1. monoclinic VB₂O₄ (No. 15): r²SCAN+U largest on-site spin moment (sphere-integrated) 2.18 μB
2. tetragonal Al₂AgIr₂CoTi₂ (No. 115): r²SCAN largest on-site spin moment (sphere-integrated) 1.63 μB
3. VRhAs (Pnma): r²SCAN largest on-site spin moment (sphere-integrated) 1.98 μB, ΔE (lowest non-altermagnetic order minus lowest altermagnetic order) -74 meV per magnetic atom
4. γ-FeO₂H (No. 36): r²SCAN+U+rVV10 largest on-site spin moment (sphere-integrated) 3.97 μB, ΔE (lowest non-altermagnetic order minus lowest altermagnetic order) -98 meV per magnetic atom [experiment: FeO2H (Pnma): ordered moment 3.64 μB (for Fe, at 65 K, by neutron diffraction, on a powder)]
5. tetragonal VKCl₂F (No. 123): r²SCAN+U largest on-site spin moment (sphere-integrated) 2.21 μB
6. triclinic CoN₄H₁₀S₂O₈ (No. 2): r²SCAN+U+rVV10 largest on-site spin moment (sphere-integrated) 2.64 μB
7. monoclinic IrLiNa₂O₄ (No. 10): r²SCAN largest on-site spin moment (sphere-integrated) 0.77 μB
8. tetragonal InPdAgF₆ (No. 102): r²SCAN largest on-site spin moment (sphere-integrated) 1.43 μB, ΔE (lowest non-altermagnetic order minus lowest altermagnetic order) -3.7 meV per magnetic atom
9. trigonal NpRbCl₆ (No. 163): r²SCAN+U largest on-site spin moment (sphere-integrated) 2.22 μB, ΔE (lowest non-altermagnetic order minus lowest altermagnetic order) -0.5 meV per magnetic atom
10. monoclinic Pd₈V₂Sb (No. 12): r²SCAN largest on-site spin moment (sphere-integrated) 1.72 μB
11. monoclinic V₂O₃: r²SCAN+U largest on-site spin moment (sphere-integrated) 1.46 μB, ΔE (lowest non-altermagnetic order minus lowest altermagnetic order) -16 meV per magnetic atom [experiment: ordered moment 1.2 μB (for V, neutron diffraction)]
12. trigonal ordered MnI₀.₅Br₁.₅ (No. 164): r²SCAN+U+rVV10 largest on-site spin moment (sphere-integrated) 4.58 μB
13. FeN (Pmmn): r²SCAN largest on-site spin moment (sphere-integrated) 3.13 μB
14. monoclinic Sc₆CoSe₅ (No. 12): r²SCAN largest on-site spin moment (sphere-integrated) 0.31 μB
15. tetragonal VBa₃O₅ (No. 140): r²SCAN+U largest on-site spin moment (sphere-integrated) 0.71 μB
16. orthorhombic La₃Fe₂Cr₂CmO₁₂ (No. 25): r²SCAN+U largest on-site spin moment (sphere-integrated) 6.53 μB
17. monoclinic Co₂La₃O₉ (No. 9): r²SCAN+U largest on-site spin moment (sphere-integrated) 1.35 μB, ΔE (lowest non-altermagnetic order minus lowest altermagnetic order) -0.8 meV per magnetic atom
18. CoPtSbO6 (P42nm): r²SCAN+U largest on-site spin moment (sphere-integrated) 3.01 μB, ΔE (lowest non-altermagnetic order minus lowest altermagnetic order) -12 meV per magnetic atom
19. tetragonal PdCu₂K₃F₉ (No. 123): r²SCAN+U largest on-site spin moment (sphere-integrated) 1.21 μB
20. orthorhombic RhPdO₃ (No. 65): r²SCAN largest on-site spin moment (sphere-integrated) 0.26 μB, avg. spin splitting (VBM − 1 eV to VBM) 0.043 eV, splitting between spin-up and spin-down bands averaged over the bottom 1 eV of empty states 0.024 eV, maximal spin polarization P of the charge current 40 %
21. orthorhombic Ga₂InSc₈ (No. 71): r²SCAN largest on-site spin moment (sphere-integrated) 0.56 μB
22. orthorhombic FeCo₂NaF₈ (No. 65): r²SCAN+U largest on-site spin moment (sphere-integrated) 4.07 μB
23. triclinic AuFeBr₃Cl (No. 1): r²SCAN+U+rVV10 largest on-site spin moment (sphere-integrated) 3.80 μB
24. Th2Mn12P7 (P-6): r²SCAN largest on-site spin moment (sphere-integrated) 3.77 μB
25. ZnNiP2O7 (P-1): r²SCAN+U largest on-site spin moment (sphere-integrated) 1.71 μB
26. triclinic AuGeF₆ (No. 2): r²SCAN+rVV10 largest on-site spin moment (sphere-integrated) 0.62 μB
27. orthorhombic IrRhCrW (No. 47): r²SCAN largest on-site spin moment (sphere-integrated) 2.02 μB
28. cubic SnMnBa₂O₆ (No. 225): r²SCAN+U largest on-site spin moment (sphere-integrated) 2.66 μB
29. monoclinic CoCa₂BaF₈ (No. 10): r²SCAN+U largest on-site spin moment (sphere-integrated) 2.70 μB
30. NpF5 (I4/m): r²SCAN+rVV10 largest on-site spin moment (sphere-integrated) 1.74 μB
31. tetragonal Fe₄LaB₄ (No. 86): r²SCAN largest on-site spin moment (sphere-integrated) 1.87 μB, ΔE (lowest non-altermagnetic order minus lowest altermagnetic order) -88 meV per magnetic atom
32. tetragonal CoCaN (No. 131): r²SCAN largest on-site spin moment (sphere-integrated) 1.40 μB, ΔE (lowest non-altermagnetic order minus lowest altermagnetic order) -334 meV per magnetic atom